{"formula": "spinel Mg2GeO4", "case": "+3.6% uniaxial strain along [001], other dimensions held", "measured": "Mg2GeO4 (spinel, Fd-3m): optical gap 5.1 eV (film, spectroscopic ellipsometry)", "xc": "DD-r2SCANH", "calculated band gap [eV]": 6.48}
{"formula": "hcp Co", "sg": "P6_3/mmc, no. 194", "case": "+1% uniaxial strain along [1-100]", "xc": "r²SCAN", "remark": "doubtful: the result may have an error that comes from the set-up or the analysis; without LO-TO splitting", "ω_max(Γ) [1/cm]": 128}
{"formula": "Mg3ZnSe4", "sg": "R-3m", "xc": "LDA", "harmonic mean of the directional hole effective masses [m0]": 0.540}
{"formula": "YCuAl", "sg": "P-62m, no. 189", "xc": "PBEsol", "phonon contribution to the basal-plane electrical resistivity at 300 K [μΩ cm]": 39.99, "c-axis electron-phonon resistivity at 300 K [μΩ cm]": 15.38, "total EPC strength λ": 0.278, "electron MFP at 300 K [nm]": 7.205}
{"formula": "Ga2SnTe", "sg": "I-42d", "xc": "PBEsol", "softest optical mode frequency at q = 0 (negative if unstable) [1/cm]": 44.48}
{"formula": "NaS", "sg": "P-1", "xc": "B1WC", "calculated Eg^dir [eV]": 2.936}
{"formula": "ordered Cd0.25Zn0.75Te", "sg": "Pmm2, no. 25", "xc": "HSE06", "calculated band gap [eV]": 1.90}
{"formula": "Ta2NbSi", "sg": "Ama2", "case": "+1% biaxial strain in the (010) plane", "xc": "r²SCAN", "cell volume per atom [Å³/atom]": 16.7}
{"formula": "La2LuNi2", "sg": "Cmmm, no. 65", "xc": "PBEsol", "electron-phonon resistivity at 300 K [μΩ cm]": 67.6}
{"formula": "GaSi2Ge", "sg": "R3m", "xc": "r2SCAN+SOC", "electronic DOS in a window of about ±0.2 eV centered on the Fermi energy [states/eV per atom]": 0.359, "⟨vF⟩ [10⁵ m/s]": 10.86}
{"formula": "AlB2-type MnB2", "sg": "P6/mmm", "case": "+0.75% uniaxial strain along [1-100]", "measured": "unstrained MnB2 (P6/mmm): volume 7.92 Å³/atom (diffraction)", "xc": "PBEsol", "cell volume per atom [Å³/atom]": 7.4}
{"formula": "SrCa2F6", "sg": "P-31m, no. 162", "xc": "HISS", "remark": "without LO-TO splitting", "ω_max(Γ) [1/cm]": 392}
{"formula": "AgCu", "sg": "Pm-3m, no. 221", "xc": "r²SCAN", "cell volume per atom [Å³/atom]": 14.4}
{"formula": "Cs3H2F", "sg": "P-3m1, no. 164", "xc": "r²SCAN", "static dielectric constant ε0": 8.6}
{"formula": "ZrGeO4", "sg": "Cmmm, no. 65", "case": "-0.75% biaxial strain in the (010) plane", "measured": "unstrained ZrGeO4 (I41/a): volume 10.41 Å³/atom (diffraction)", "xc": "MACE-MPA-0 (machine-learned potential)", "cell volume per atom [Å³/atom]": 11.4}
{"formula": "TaNi2Al", "sg": "Fm-3m, no. 225", "case": "on the lattice of HfNi2Al", "xc": "HSE06", "magnetic moment per atom [μB/atom]": 0.03}
{"formula": "ordered Al1.5Ga0.5Te3", "sg": "P1, no. 1", "xc": "LMBJ", "electron effective mass m* [m0]": 0.37}
{"formula": "CuInSSe", "sg": "Cc, no. 9", "xc": "WC", "remark": "doubtful: it includes the strain energy of another functional's geometry", "formation energy from the elements [eV per atom]": -0.46}
{"formula": "VTa3", "sg": "P4/mmm, no. 123", "xc": "HSE12", "cell volume per atom [Å³/atom]": 16.9}
{"formula": "Cd2ScZn", "sg": "F-43m, no. 216", "xc": "LDA", "electronic DOS in a window of about ±0.2 eV centered on the Fermi energy [states/eV per atom]": 0.354, "⟨vF⟩ [10⁵ m/s]": 6.954}
{"formula": "TiGaSi", "sg": "Cmcm, no. 63", "xc": "PBEsol", "electronic DOS in a window of about ±0.2 eV centered on the Fermi energy [states/eV per atom]": 0.514}
{"formula": "CaLa2Cu", "sg": "P4mm", "xc": "PBEsol", "ρ0λ averaged over transport directions [10⁻¹⁶ Ω m²]": 16.11, "in-plane ρ0 × λ (⊥ c) [10⁻¹⁶ Ω m²]": 14.40, "ρλ along the c-axis [10⁻¹⁶ Ω m²]": 21.13, "Poisson's ratio from the Hill-averaged bulk and shear moduli": 0.232, "longitudinal sound speed in the polycrystalline material [km/s]": 3.194, "aggregate shear-wave velocity VS [km/s]": 1.888}
{"formula": "Ti3WRu2", "sg": "P4/mmm", "xc": "HSE06", "formation energy from the elements [eV per atom]": -0.63}
{"formula": "Ge2F2IBr", "sg": "Cc, no. 9", "xc": "r2SCAN+rVV10", "electron effective mass m* [m0]": 0.55}